Computed values

Cd5HgSe3Te3 (Cm) by PBEsol (remark: without LO-TO splitting) => top zone-centre optical mode 181 cm⁻¹
ordered Mo0.75W0.25STe, freestanding sheet by PBE (remark: doubtful: the cell and its end members may not have kept one structure) => mixing enthalpy ΔH_mix with respect to WSTe and MoSTe in the same 2D structure -2.185 meV per atom
TaNb2C3 (I4/mmm, no. 139) by WC => N(E) within ~0.2 eV of EF 0.306 states/eV per atom
CdAl (R-3m, no. 166) by PET-MAD-S 1.6 (machine-learned potential) => volume per atom 18.9 Å³ per atom
ordered GaP0.5As0.5(11-20) (P3m1, no. 156), 7.8 Å thick film by PBE0@PBE => calculated lowest direct bandgap 3.122 eV; vs measured: GaP0.5As0.5 (alloy, F-43m): smallest direct gap 2.04 eV (polycrystal, 1e+17 carriers per cm³, 300 K, electroreflectance)
MoAlB MAB phase(001), 10.8 Å thick film by r²SCAN+rVV10 => N(E) within ~0.2 eV of EF 0.383 states/eV per atom
PdHf2 (Fm-3m, no. 225), neutral palladium vacancy (V_Pd), 24-site supercell, μ_Hf at the Hf-rich limit by r2SCAN => defect formation energy 2.87 eV
TiW2NiGe8 (Pm) by PBEsol => heat of formation -0.12 eV per atom
AgHF2 (R-3m, no. 166), neutral fluorine vacancy (V_F), vs. pure elements, 52 atoms/cell by PBE => defect formation energy 3.74 eV
MoSSe (P-6m2), neutral Se-on-Mo antisite (next to 6 S), 24-atom cell by PBE+D3(BJ) => calculated largest eigenvalue gap in the neighborhood of the Fermi level 0.364 eV, calculated energy of the lowest unoccupied state relative to the highest occupied state 0.056 eV; vs measured: MoSSe (P3m1): optical gap 1.78 eV (film, 1 layer, 0 K, photoluminescence of the neutral exciton)
zinc-blende Si0.5Ge0.5(110) (F-43m, no. 216), 7.8 Å slab, dangling bonds saturated with H by PBE => CBM depth below vacuum 3.03 eV
umangite (Cu3Se2), (100) slab, 9.6 Å thick film by r2SCAN => workfunction 5.66 eV
ordered K0.5Na0.5NbO3 (R3, no. 146) by PBE (remark: doubtful) => directionally averaged hole effective mass (harmonic mean) 1.698 m₀
H-LaBO3(010) (P21/m, no. 11), 5.1 Å thick film by MACE-MPA-0 (machine-learned potential) => γ_surf 1.08 J m-2
Sc3Al2N5 (C2/m), neutral Al-on-Sc antisite (site 1 of 2), 30-atom cell, from the pure elements by LDA (remark: doubtful: it includes the strain energy of another functional's geometry) => defect formation energy 1.78 eV
Co2ZrSi2 (Fmmm, no. 69) by revPBE => N(E) within ~0.4 eV of EF 0.623 states/eV per atom
ordered Al1.5In0.5PO5 (P1, no. 1) by PBEsol => volume per atom 10.3 Å³ per atom
MoP (P-6m2), (11-20) surface, 8.0 Å film by PBEsol => workfunction 4.59 eV
YSc2InN4 (I-4m2, no. 119), neutral nitrogen vacancy (V_N) (next to 1 In, 3 Sc and 2 Y), vs. pure elements, 32 atoms/cell by PBEsol => defect formation energy 3.04 eV
Mg4GaBi (R-3m) by PBEsol => lattice parameter a 4.659 Å, unit-cell edge length c 23.70 Å
ordered Cd0.5Zn0.5Te(11-20) (P3m1, no. 156), 8.8 Å thick film by PBE0@PBE => ionization potential 6.24 eV
PtPdNi2Si2(11-20) (P3m1, no. 156), 3.9 Å thick film by PBEsol => N(E) within ~0.2 eV of EF 0.696 states/eV per atom
Sn2Sb2SeTe4 (Cm, no. 8) by PET-MAD-S 1.6 (machine-learned potential) => volume per atom 33.3 Å³ per atom
BiSbSeTe2 (Pm, no. 6) by MACE-MPA-0+D3(BJ) (machine-learned potential) => volume per atom 31.1 Å³ per atom
Ag5In3(11-20) (P-3m1, no. 164), 6.2 Å thick film by PBE (remark: doubtful) => N(E) within ~0.2 eV of EF 0.360 states/eV per atom
TaSiC2 (P3m1) by PET-MAD-S 1.6 (machine-learned potential) => bulk elastic modulus 207 GPa
AgAuTe(100) (Cmcm, no. 63), 4.4 Å thick film by PET-OMat-S (machine-learned potential) => γ_surf 0.02 J m-2
MgMn6Al3As3 (P-6m2, no. 187) by LDA (remark: doubtful: it includes the strain energy of another functional's geometry) => heat of formation -0.10 eV per atom
SrZrO3 (Imma) by PBEsol (remark: doubtful: it includes the strain energy of another functional's geometry) => heat of formation -3.41 eV per atom; vs measured: SrZrO3 (Pnma): formation enthalpy -1767.3 kJ/mol (298 K)
MoSeTe (P21/m, no. 11), freestanding sheet, 2 monolayers by r²SCAN+D3(BJ) => workfunction 4.78 eV
Ni (Fm-3m), (001) surface, 8.7 Å film by PW91 => N(E) within ~0.2 eV of EF 1.624 states/eV per atom, spin polarization near EF -78.59 %, highest spin magnetic moment among all atomic sites 0.744 Bohr magnetons
ZrO2(100) (Pca21, no. 29), 5.3 Å thick film by PBEsol => γ_surf 1.29 J m-2; vs measured: ZrO2 (phase not stated): mean surface energy 0.6 J/m²